Calculated properties

According to PBEsol+D3, ZnCd5Te6 (R3) has a calculated widest band gap in the vicinity of the Fermi level of 0.947 eV and a calculated HOMO-LUMO gap of 0.947 eV.
At the CAM-B3LYP level, M-type lutetium orthotantalate shows a calculated widest band gap in the vicinity of the Fermi level of 8.954 eV and a calculated HOMO-LUMO gap of 8.954 eV.
According to HSE03, Co substituting for Si (site 4 of 5) in SiC (P3m1) (1 in 20) (remark: doubtful) has a calculated widest band gap in the vicinity of the Fermi level of 0.490 eV. Experiment gives undoped SiC (phase not stated) a band gap of 2.3 eV (298 K, one of two polymorphs).
According to r2SCAN+rVV10, In substituting for Nb in Ba2LaNbO6 (C2/m) (1 in 4) has a calculated widest band gap in the vicinity of the Fermi level of 2.877 eV and a calculated HOMO-LUMO gap of 0.000 eV.
At the GW (G₀W₀@r2SCAN) level, rhenium at the titanium position (ReTi) in rutile titanium(IV) oxide (P42/mnm) (1 of 16 replaced) (remark: doubtful) shows a calculated widest band gap in the vicinity of the Fermi level of 1.531 eV. In experiments on undoped TiO2 (rutile, P42/mnm), the band gap is 3.0 eV (direct).
At the r²SCAN level, a neutral Se vacancy (site 4 of 6) in MgZnSe2 (P3m1) (36-atom cell) shows a calculated widest band gap in the vicinity of the Fermi level of 1.731 eV and a calculated HOMO-LUMO gap of 1.731 eV.
According to HSE06+D3, silicon(IV) selenide (C2/m) has a calculated widest band gap in the vicinity of the Fermi level of 2.963 eV and a calculated HOMO-LUMO gap of 2.963 eV. Measurements on SiSe2 (phase not stated) find a band gap of 2.4 eV.
At the HSE06 level, arsenic at the nitrogen position (AsN) (site 2 of 4) in ordered Sc0.25In0.75N (R3m) (1 of 16 replaced) shows a calculated widest band gap in the vicinity of the Fermi level of 0.513 eV and a calculated HOMO-LUMO gap of 0.513 eV.
According to HSE06, lanthanum at the yttrium position (LaY) in Cu2ScYTe4 (P2/m) (1 of 4 replaced) has a calculated widest band gap in the vicinity of the Fermi level of 0.894 eV and a calculated HOMO-LUMO gap of 0.894 eV.
According to ωB97X, a neutral missing lanthanum atom (VLa) in TaLaCa2N4 (Pmn21) (32-atom supercell) (remark: doubtful) has a calculated widest band gap in the vicinity of the Fermi level of 5.623 eV.
According to r2SCAN+D3(BJ), C substituting for O (site 1 of 3) in Ta2O5 (Cmmm) (1 in 20) has a calculated widest band gap in the vicinity of the Fermi level of 1.221 eV and a calculated HOMO-LUMO gap of 1.221 eV. When undoped Ta2O5 (phase not stated) is measured, the band gap is 3.9 eV.
According to HSE06, MgIn8Se7 (P3m1) (far configuration) has a calculated widest band gap in the vicinity of the Fermi level of 0.313 eV and a calculated HOMO-LUMO gap of 0.000 eV.
According to evGW0@r2SCAN, neutral germanium on the carbon site (GeC) (site 1 of 2) in 4H-germanium carbide (32-atom supercell) has a calculated widest band gap in the vicinity of the Fermi level of 1.752 eV and a calculated HOMO-LUMO gap of 1.752 eV.
According to evGW0@PBEsol, chlorine at the iodine position (ClI) in KHBrI (Pm) (1 of 8 replaced) has a calculated widest band gap in the vicinity of the Fermi level of 6.297 eV and a calculated HOMO-LUMO gap of 6.297 eV.
At the HSE06 level, ordered Cd0.2Hg0.8Te (I-4) shows a calculated widest band gap in the vicinity of the Fermi level of 0.252 eV and a calculated HOMO-LUMO gap of 0.252 eV. When Cd0.2Hg0.8Te (alloy, F-43m) is measured, the band gap is 0.15 eV (295 K, standard empirical value).
At the HSE06 level, MoSrGeO5 (C2/c) shows a calculated widest band gap in the vicinity of the Fermi level of 1.861 eV, a calculated HOMO-LUMO gap of 1.206 eV and a highest spin moment of any atom of 1.221 Bohr magnetons.
According to HSE06, gallium at the mercury position (GaHg) in AlHg2AgSe4 (I-42m) (1 of 8 replaced) has a calculated widest band gap in the vicinity of the Fermi level of 0.882 eV and a calculated HOMO-LUMO gap of 0.000 eV.
At the LDA level, monoclinic CaGe2O5 shows a calculated widest band gap in the vicinity of the Fermi level of 2.645 eV and a calculated HOMO-LUMO gap of 2.645 eV.
At the DD-r2SCANH level, In2Cu2SiS6 (Cc) shows a calculated widest band gap in the vicinity of the Fermi level of 1.776 eV and a calculated HOMO-LUMO gap of 1.776 eV.
According to HSE06+D3(BJ), phosphorus at the germanium position (PGe) in La2GeBr2 (P-3m1) (1 of 7 replaced) has a calculated widest band gap in the vicinity of the Fermi level of 0.590 eV and a calculated HOMO-LUMO gap of 0.000 eV.
According to HSE06, bismuth at the selenium position (BiSe) (next to 4 Cd) in ZnCd3S2Se2 (P3m1) (1 of 8 replaced) has a calculated widest band gap in the vicinity of the Fermi level of 0.251 eV and a calculated HOMO-LUMO gap of 0.000 eV.
According to r2SCAN+rVV10, arsenic at the sulfur position (AsS) (site 2 of 3) in Cd6S5Se (P1) (1 of 15 replaced) has a calculated widest band gap in the vicinity of the Fermi level of 0.702 eV and a calculated HOMO-LUMO gap of 0.290 eV.
At the PBEsol+D3 level, neutral germanium on the arsenic site (GeAs) in BeGePAs (Cc) (40-atom supercell) shows a calculated widest band gap in the vicinity of the Fermi level of 0.438 eV and a calculated HOMO-LUMO gap of 0.000 eV.
At the HSE06 level, In3AlPSb3 (Pmm2) shows a calculated widest band gap in the vicinity of the Fermi level of 0.678 eV and a calculated HOMO-LUMO gap of 0.678 eV.
At the HSE06 level, double perovskite FeCa2SbO6 (remark: not the ground state) shows a calculated widest band gap in the vicinity of the Fermi level of 3.255 eV, a calculated HOMO-LUMO gap of 3.255 eV and a highest spin moment of any atom of 4.195 Bohr magnetons.
According to r2SCAN+rVV10, AlPtCoTi (R3m) has a calculated widest band gap in the vicinity of the Fermi level of 0.234 eV and a calculated HOMO-LUMO gap of 0.234 eV.
At the LDA level, B4P3As (Amm2) shows a calculated widest band gap in the vicinity of the Fermi level of 1.146 eV and a calculated HOMO-LUMO gap of 1.146 eV.
At the DD-r2SCANH level, bismuth at the phosphorus position (BiP) in AuK2P (Cmcm) (1 of 8 replaced) shows a calculated widest band gap in the vicinity of the Fermi level of 1.843 eV and a calculated HOMO-LUMO gap of 1.843 eV.
At the BEEF-vdW level, arsenic at the phosphorus position (AsP) in PNF2 (Cmc21) (1 of 8 replaced) shows a calculated widest band gap in the vicinity of the Fermi level of 4.076 eV and a calculated HOMO-LUMO gap of 4.076 eV.
At the HSE06 level, neutral lithium on the antimony site (LiSb) in Rb2Li4SbBi (Pmm2) (32-atom supercell) shows a calculated widest band gap in the vicinity of the Fermi level of 0.345 eV, a calculated HOMO-LUMO gap of 0.000 eV, a total spin magnetic moment of the cell of 2 Bohr magnetons and a highest spin moment of any atom of 0.039 Bohr magnetons.
According to r2SCAN+D3(BJ), SnSSe (P3m1) has a calculated widest band gap in the vicinity of the Fermi level of 0.786 eV and a calculated HOMO-LUMO gap of 0.786 eV. As measured, SnSSe (alloy, P-3m1) has a band gap of 1.59 eV (nanostructure, diffuse reflectance).
According to rVV10, a neutral barium self-interstitial (Ba_{i}) in BaHAt (P4/nmm) (24-atom supercell) (remark: doubtful: the moment doesn't fit the electron count, so bands are partly filled on this k-mesh) has a calculated widest band gap in the vicinity of the Fermi level of 2.354 eV and a calculated HOMO-LUMO gap of 0.000 eV.